Compound  Space group  System  Method  Net moment [μB/atom]  measured
Fe4Co2AgAu  Pmmm, #47  1/1 superlattice  r2SCAN  1.92  -
NiClBr  -  two-dimensional (2D) nanosheet  PBEsol+U  0.67  -
L10 CoPt  -  1/1 superlattice  WC  1.17  CoPt (P4/mmm): net moment = 1.2 μB/atom
GdYO3  P3m1, #156  -  PBEsol  1.40  -